In experiments on Sr2GeSe4 (Ama2), the volume is 28.70 Å³/atom (diffraction). We ran r2SCAN+rVV10 on gamma-Sr$_2$GeSe$_4$ and found that its V/N is 28.7 Å3/atom.